DFT results

Calculations on Cd4Hg2SeTe5 (P3m1) with MACE-MPA-0 (machine-learned potential) yield a V/N of 35.8 A^3/atom.

With SevenNet-l3i5 (machine-learned potential), we obtain for CInScTa (P-6m2) a V/N of 16.8 A^3/atom.

As measured, unstrained NZr (Fm-3m) has a volume of 11.99 Å³/atom (diffraction). With PBEsol, we obtain for NZr (P63/mmc) ((0001)-plane biaxial strain: +0.8%) a V/N of 11.9 A^3/atom.

Calculations on BiHf2KO6 (Pmm2) (under uniaxial strain of -1.5% in the [010] direction) with r2SCAN yield a V/N of 13.9 A^3/atom.

Calculations on Ga6N5P (Cm) with GFN1-xTB (tight binding) yield a V/N of 14.6 A^3/atom.

With PBEsol, we obtain for ordered Hg0.4Zn0.6Se0.2Te0.8 (Imm2) a V/N of 29.4 A^3/atom.

With PBEsol, we obtain for BaMgAsCl (P4/nmm) a V/N of 28.8 A^3/atom.

Calculations on CoOPdS (R3m) ((11-20)-plane biaxial strain: +1%) with PBEsol yield a V/N of 12.6 A^3/atom.

Calculations on F6Na3Tl (Fm-3m) with r2SCAN yield a V/N of 15.8 A^3/atom.

In experiments on unstrained Mn3O4 (I41/amd), the volume is 11.16 Å³/atom (diffraction). Calculations on hausmannite (Mn3O4) (under uniaxial strain of -2.25% in the [001] direction) with PBE (remark: not the ground state) yield a V/N of 11.5 A^3/atom.

Calculations on ordered HfTa0.5Nb0.5C2 (C2/m) with MACE-MPA-0 (machine-learned potential) yield a V/N of 11.8 A^3/atom.

With r2SCAN, we obtain for NbTi3Si2Ge2 (Pmm2) (+0.8% biaxial strain in the (001) plane) a V/N of 15.9 A^3/atom.